Computed values

In the lab, Ni2NbAl (Fm-3m) shows a = 5.974 Å (Cu2MnAl type).
Q: What does r2SCAN+D3 give for L21 Ni2NbAl?
A: The cell parameter a is 5.918 Å.

Measurements on CsBi2 (Fd-3m) find a = 9.76 Å (C15 Cu2Mg type).
Task: estimate the optB86b-vdW result for C15 CsBi2.
Answer: cell parameter a 9.683 Å

Experiment gives CrPt3 (Pm-3m) a = 3.873 Å (diffraction).
Q: What does HSEsol give for L12 CrPt3 in Pm-3m?
A: The cell parameter a is 3.872 Å.

As measured, GdN (Fm-3m) has a = 4.999 Å (diffraction).
Q: What does PBE+D3 give for GdN in Fm-3m?
A: The cell parameter a is 4.938 Å.

Experiment gives ScMn2 (P63/mmc) a = 5.03, c = 8.19 Å (MgZn2 type (C14)).
Task: estimate the vdW-DF-cx result for ScMn2 Laves phase.
Answer: cell parameter a 4.825 Å and unit-cell edge length c 8.001 Å

Experimentally, Cd4P2I3 (Pbca) has a = 12.654, b = 12.89, c = 12.725 Å (diffraction, on the paper's own axes).
Q: What does vdW-DF2 give for Cd4P2I3 in Pbca?
A: The cell parameter a is 13.238 Å, the lattice parameter b is 13.460 Å and the unit-cell edge length c is 13.293 Å.

Experiment gives Ba2YInTe5 (Cmc21) a = 4.514, b = 20.087, c = 14.093 Å (153 K, X-ray diffraction, on the paper's own axes).
Q: What does B3LYP give for Ba2YInTe5 in Cmc21?
A: The cell parameter a is 4.623 Å, the lattice parameter b is 20.949 Å and the unit-cell edge length c is 14.685 Å.

As measured, PdTe2 (P-3m1) has a = 4.037, c = 5.132 Å (merenskyite).
Task: estimate the SCAN result for PdTe2 in P-3m1.
Answer: cell parameter a 4.047 Å and unit-cell edge length c 5.055 Å

Task: estimate the rVV10 result for CsCl-type NH4Cl in P-43m.
Answer: cell parameter a 3.821 Å

When Li2ZnGe (F-43m) is measured, a = 6.14 Å.
Task: estimate the PBE result for Li2ZnGe in F-43m.
Answer: cell parameter a 6.167 Å

When B6O (R-3m) is measured, a = 5.374, c = 12.331 Å (diffraction).
Q: What does B3LYP give for B6O in R-3m?
A: The cell parameter a is 5.377 Å and the unit-cell edge length c is 12.309 Å.

In experiments on FeAl2O4 (Fd-3m), a = 8.15 Å (hercynite, spinel, 298 K, X-ray diffraction).
Q: What does vdW-DF3-opt2 give for hercynite (FeAl2O4)?
A: The cell parameter a is 8.160 Å.

Measurements on ScAl3 (Pm-3m) find a = 4.1 Å (Cu3Au type).
Task: estimate the HSEsol result for L12 ScAl3.
Answer: cell parameter a 4.067 Å

Experiment gives SnTe (Fm-3m) a = 6.313 Å (fcc, 298 K).
Task: estimate the r²SCAN result for cubic SnTe.
Answer: cell parameter a 6.370 Å

In the lab, Sb2Se3 (Pnma) shows a = 11.77, b = 3.962, c = 11.62 Å (diffraction, on the paper's own axes).
Task: estimate the PBE result for orthorhombic Sb2Se3 in Pnma.
Answer: cell parameter a 12.853 Å and unit-cell edge length c 11.551 Å

Experiment gives GeS (Pnma) a = 10.494, b = 3.642, c = 4.305 Å (orthorhombic layered, single crystal, 300 K, single-crystal XRD, on the paper's own axes).
Q: What does PBE0 give for orthorhombic GeS?
A: The cell parameter a is 10.854 Å, the lattice parameter b is 3.591 Å and the unit-cell edge length c is 4.505 Å.